First-principles data

According to DFT (LDA), a sheet of Ta5Te2 has an E_vac − EF of 4.0 eV.
At the rSCAN level, CsRbPbCd2Se4 (space group Cm) (remark: doubtful: it includes the strain energy of another functional's geometry) shows a mixing energy relative to Rb2PbCd2Se4 and Cs2PbCd2Se4 in the C2/m structure of 2.085 meV/atom.
At the DFT-r2SCAN level, substitutional vanadium on the Cu site in chalcostibite copper antimony disulfide (1 in every 8 substituted) shows a substitutional energy of 0.2 eV.
At the PBEsol+DMFT level, PdIrTe3 (space group Cmc2_1) shows a maximum dynamically screened moment of a d shell in the paramagnetic state of 0.047 μB, a largest instantaneous d-shell magnetic moment of 0.707 μB and a m*/m_band of 1.023.
At the DFT-r2SCAN level, Ta2Nb9 (space group C2/m) shows a near-Fermi-level density of states (DOS, window half-width ≈ 0.4 eV) of 1.367 states/eV per atom.
According to DFT-PBEsol, a Pb2SnSeTe2(11-20) slab (space group P3m1) (11.1 Å thick film) has an ionization potential of 4.5 eV.
At the DFT-HSE06 level, AgCu2I4 (space group I-4) shows a near-Fermi-level density of states (DOS, window half-width ≈ 0.4 eV) of 0.638 states/eV per atom.
At the DFT-HSE06 level, N substituting for O (site 2 of 3) in Sr2Sb2O7 (space group Imma) (1 in 28) shows a theoretical width of the largest electronic gap close to EF of 2.504 eV, a theoretical highest occupied to lowest unoccupied eigenvalue gap of 2.504 eV, a total magnetization of the cell of 1 μB and a maximum spin magnetic moment on a single atom of 0.723 μB. When undoped Sr2Sb2O7 (Imma) is measured, the band gap is 3.86 eV (powder, UV-vis diffuse reflectance).
According to DFT-PBEsol, a ScAu2Si(001) slab (space group Cmcm) (13.9 Å thick film) has a surface energy per unit area of 1.6 J/m².
At the optB86b-vdW level, a Sb_Cd center in wurtzite-stannite Cu2CdSiS4 (1 in every 4 substituted) (remark: doubtful: it includes the strain energy of another functional's geometry) shows a substitutional energy of 2.2 eV.
At the DFT-PBEsol level, a neutral Po-on-Cu antisite in Ra2CuPoO6 (space group Fm-3m) (40-atom cell) shows a near-Fermi-level density of states (DOS, window half-width ≈ 0.4 eV) of 0.186 states/eV per atom.
At the HSE06+D3(BJ) level, a P_S center in SnS2 (tin disulfide) (space group C2/m) (1 in every 24 substituted) shows a theoretical width of the largest electronic gap close to EF of 1.988 eV, a theoretical highest occupied to lowest unoccupied eigenvalue gap of 1.988 eV, a total magnetization of the cell of 1 μB and a maximum spin magnetic moment on a single atom of 0.558 μB. In experiments on undoped SnS2 (2H), the band gap is 2.18 eV.
According to DFT-r2SCAN, a Nb2VMo(110) slab (space group F-43m) (8.9 Å thick film) has an E_vac − EF of 4.5 eV.
According to DFT (LDA), an As_Ge center in Y5Ge3 (space group P6_3/mcm) (1 in every 12 substituted) has a near-Fermi-level density of states (DOS, window half-width ≈ 0.4 eV) of 0.670 states/eV per atom.
According to DFT-r2SCAN, TaPd8 (space group I4/mmm) has a ΔHf of -0.3 eV atom⁻¹.
According to r2SCAN+rVV10, the (11-20) surface of IrCo2Ni (space group P-6m2) (3.9 Å film) has an E_vac − EF of 4.6 eV.
At the SevenNet-l3i5 (machine-learned potential) level, BaRhSbO6 (space group P312) shows an elastic constant C44 of 33.61 GPa and a polycrystalline Poisson's ratio ν (Hill average) of 0.317.
At the DFT-r2SCAN level, an In_Al center in Ca2MgAl3 (space group R-3m) (1 in every 24 substituted) shows a near-Fermi-level density of states (DOS, window half-width ≈ 0.4 eV) of 0.495 states/eV per atom.
According to HISS, the (010) surface of MoRhP (space group Pnma) (3.9 Å film) has a near-Fermi-level density of states (DOS, window half-width ≈ 0.2 eV) of 0.684 states/eV per atom.
At the rev-vdW-DF2 level, a Lu_Ta center (site 1 of 2) in 6R-tantalum disulfide (1 in every 8 substituted) shows a near-Fermi-level density of states (DOS, window half-width ≈ 0.4 eV) of 0.447 states/eV per atom.
At the DFT-r2SCAN level, a neutral v_Pt center in Rh4PtGa5 (space group P4/mmm) (40 atoms per supercell, pure elements as reference) shows a formation energy E_f of 0.8 eV.
According to r2SCAN+SOC, the (11-20) surface of BaSrRhGe (space group R3m) (6.5 Å film) has a surface energy per unit area of 0.6 J/m².
According to BEEF-vdW, a (110)-oriented slab of ScHfZn2 (~9 Å thick, outermost Hf replaced by Y) has an E_vac − EF of 3.6 eV.
At the DFT-r2SCAN level, a ScHfP2(110) slab (space group I4_1/amd) (5.5 Å thick film) shows an E_vac − EF of 3.9 eV.
At the DFT-HSE06 level, the (10-10) surface of KIBr2 (space group R-3m) (9.1 Å film) shows a theoretical minimum direct energy gap of 2.809 eV.
According to HSEsol, a LaHfRh2(110) slab (space group P4/mmm) (4.6 Å thick film) (remark: doubtful) has a near-Fermi-level density of states (DOS, window half-width ≈ 0.2 eV) of 0.547 states/eV per atom.
According to DFT-r2SCAN, a MnFeCoPd(110) slab (space group P4mm) (7.7 Å thick film) has an E_vac − EF of 4.5 eV.
At the LDA (VWN) level, CoPd4Ni4 (space group I4/mmm) shows a near-Fermi-level density of states (DOS, window half-width ≈ 0.4 eV) of 1.455 states/eV per atom, a spin polarisation in the vicinity of the Fermi level of -63.29 % and a maximum spin magnetic moment on a single atom of 2.012 μB.
At the GAM level, NbTi5Si6 (space group Immm) shows a near-Fermi-level density of states (DOS, window half-width ≈ 0.4 eV) of 0.624 states/eV per atom.
According to DFT-PBEsol, a neutral v_Ga center in Ca2LaCu4Ga2 (space group C2/m) (27 atoms per supercell, pure elements as reference) has a formation energy E_f of 2.2 eV.
At the DFT-r2SCAN level, V substituting for Ta in A15 Ta3Au (space group Pm-3n) (1 in 24) shows a substitutional energy of -0.2 eV.
According to DFT (LDA), Ga2Al4N3P3 (space group Cm) has a theoretical highest occupied to lowest unoccupied eigenvalue gap of 0.153 eV.